When C18H4I4N4S4 (space group P-1, triclinic) (P = 2 GPa) is calculated with DFT (LDA), the computed band gap is 1.22 eV.

We ran HSE06+D3 on W2MoSe6 (space group P-6m2, hexagonal) (+1.5% (0001) biaxial strain) and found that its computed band gap is 1.34 eV.

When C18H10S4 (space group P-1) (at 4 GPa) is calculated with HSE06+D3, the computed band gap is 1.32 eV.

We ran DFT (r2SCAN) on Zn3STe2 (space group C222, orthorhombic) (chemically ordered, P2) and found that its computed band gap is 0.80 eV.

When Br (space group P21/c) is calculated with HSE06+D3(BJ), the computed band gap is 2.18 eV.

When Hf3ZrS8 (space group R-3m) (+3.6% uniaxial strain along [1-100], other dimensions held) is calculated with HSE06+D3, the computed band gap is 1.91 eV.

We ran r2SCAN+rVV10 on 8H-SiC (space group P63mc) (+5.4% shear strain between [11-20] and [1-100]) and found that its computed band gap is 1.59 eV. Measurements on unstrained SiC (8H, P63mc) find a band gap of 2.86 eV (indirect, exciton gap).

When Bi2LaGaO6 (space group R3, rhombohedral) (keeping the Bi2LaAlO6 lattice) is calculated with hybrid DFT (HSE06), the computed band gap is 4.07 eV.

We ran HSE12s on rhombohedral LaAlO3 (space group R-3c) (+3% shear strain between [0001] and [11-20]) and found that its computed band gap is 5.17 eV. When unstrained LaAlO3 (R-3c) is measured, the band gap is 5.6 eV (single crystal, optical measurement).

When Cd2Hg4Se3Te3 (space group P3m1, trigonal) is calculated with hybrid DFT (HSE06), the computed band gap is 0.00 eV.

When TiVCr2N4 (space group Pmmm, orthorhombic) is calculated with DFT (r2SCAN), the computed band gap is 0.00 eV.

When Sc6PtSe2 (space group P-62m) is calculated with hybrid DFT (HSE06), the computed band gap is 0.00 eV.

We ran LC-ωPBE on Cs4Se2TeS3 (space group Cc, monoclinic) (P1 site ordering, fraction of unlike pairs = 62%) (remark: doubtful: a label or description may not fit the structure that was computed) and found that its computed band gap is 6.86 eV.

When FrAgCu2S2 (space group C2/c, monoclinic) (chemically ordered, C2/c) is calculated with hybrid DFT (HSE06), the computed band gap is 2.85 eV.

We ran r2SCAN+D4 on C3Cl3N3 (space group C2/c, monoclinic) (P = 4 GPa) and found that its computed band gap is 3.74 eV.

We ran LDA+SOC on Hf5Zn4Al (space group P4/mmm, tetragonal) and found that its computed band gap is 0.00 eV.

We ran DFT (r2SCAN) on InCuO (space group Cmme) (at 7.5 GPa) and found that its computed band gap is 0.00 eV.

When Pt3AuSb8 (space group R-3, rhombohedral) is calculated with DFT-PBEsol, the computed band gap is 0.00 eV.

When Y5HfN6 (space group C2/m, monoclinic) (P = 15 GPa) is calculated with DFT-PBEsol, the computed band gap is 0.00 eV.

We ran OFR2 on Ti2Cu3Ag3 (space group Pmm2, orthorhombic) and found that its computed band gap is 0.00 eV.

When lacunar spinel Nb4GaS8 is calculated with hybrid DFT (HSE06), the computed band gap is 0.00 eV. In the lab, it shows a band gap of 0.13 eV (cubic lacunar spinel, single crystal, 300 K, infrared reflectivity).

When Pd2CuAuZn (space group Cmcm, orthorhombic) is calculated with HSE12s, the computed band gap is 0.00 eV.

When Zr4Ir4Si3Ge (space group Pm, monoclinic) (uniaxial strain ∥ [100]: -4.5%, transverse dimensions constant) is calculated with hybrid DFT (HSE06), the computed band gap is 0.00 eV.

When SnBr2 (space group P-3m1, trigonal) is calculated with evGW0@PBEsol, the computed band gap is 3.05 eV. Experiment gives SnBr2 (Pnma) a band gap of 3.4 eV.

When Cr3GaTiSe8 (space group R3m, rhombohedral) (ferromagnetic alignment) is calculated with DFT (r2SCAN), the computed band gap is 0.28 eV.

We ran hybrid DFT (HSE06) on GePb5C2 (space group Pm, monoclinic) and found that its computed band gap is 0.00 eV.

When TlGaF6 (space group R-3) is calculated with hybrid DFT (HSE06), the computed band gap is 4.95 eV.

When Sc2RuCu (space group Fm-3m) is calculated with vdW-DF3-opt1, the computed band gap is 0.00 eV.

When FrKNaAuTe2 (space group P3m1, trigonal) (keeping the FrKAgAuTe2 lattice) is calculated with hybrid DFT (HSE06), the computed band gap is 0.23 eV.

We ran DD-PBE0 on SiO2 (space group Ia-3d) (+0.75% biaxial strain in the (111) plane) and found that its computed band gap is 10.62 eV. When unstrained SiO2 (phase not stated) is measured, the band gap is 9.0 eV (300 K).

When Ti5IrGa2 (space group I4/mmm, tetragonal) is calculated with hybrid DFT (HSE06), the computed band gap is 0.00 eV.

We ran DD-RSH-CAM on tetragonal perovskite KNbO3 and found that its computed band gap is 3.80 eV.